1. W3MoTe6Se2 in No. 187: r²SCAN+rVV10 volume 24.3 Å3/atom
2. Ce6Am4O19 in Cm: r2SCAN meta-GGA volume 13.9 Å3/atom
3. Ca2FeIrO6 in C2/m: r²SCAN+U volume 11.5 Å3/atom
4. Sr2ScAlTe5 in No. 36: r²SCAN+rVV10 volume 31.9 Å3/atom
5. CuZr4S8 in No. 216: r2SCAN meta-GGA volume 21.8 Å3/atom
6. MnTiNbSe4 in No. 1: r2SCAN meta-GGA volume 20.6 Å3/atom
7. C24H12B2N4S4 in No. 2: r²SCAN+rVV10 volume 12.1 Å3/atom [observed: volume 12.53 Å³/atom (173 K, diffraction)]
8. Cs3TlBr4 in No. 13: r²SCAN+rVV10 volume 44.1 Å3/atom
9. Fr2KVF6 in R-3m: r²SCAN+U volume 19.1 Å3/atom
10. BaHgNpBr6 in No. 149: r²SCAN+rVV10 volume 41.4 Å3/atom
11. NiPt5 in P-62m: r2SCAN meta-GGA volume 14.8 Å3/atom
12. Ca2YPt7P3 in No. 119: r2SCAN meta-GGA volume 17.5 Å3/atom
13. Sc3ZrGa12 in P4/mmm: r2SCAN meta-GGA volume 16.9 Å3/atom
14. ZrCoBC in No. 129: r2SCAN meta-GGA volume 10.5 Å3/atom
15. LuNi2Al3 in No. 191: r2SCAN meta-GGA volume 15.2 Å3/atom
16. V3W4Mo in No. 123: r2SCAN meta-GGA volume 14.8 Å3/atom
17. La4Rh3Pt in No. 25: r2SCAN meta-GGA volume 24.0 Å3/atom
18. Sc6P2N in No. 14: r2SCAN meta-GGA volume 18.1 Å3/atom
19. CsMnGa2(PO4)3·2H2O in No. 15: r²SCAN+U volume 11.8 Å3/atom [observed: volume 11.82 Å³/atom (296 K, diffraction)]
20. Hf3Fe2Ga6 in No. 59: r2SCAN meta-GGA volume 16.0 Å3/atom
21. MgNi2Cu3 in No. 191: r2SCAN meta-GGA volume 13.0 Å3/atom
22. C6H8Li2O10S2 in No. 2: r²SCAN+rVV10 volume 9.7 Å3/atom [observed: volume 10.09 Å³/atom (295 K, diffraction)]
23. SrCu2Au10 in Fmmm: r2SCAN meta-GGA volume 18.3 Å3/atom
24. TaPd9Ga2 in No. 123: r2SCAN meta-GGA volume 14.9 Å3/atom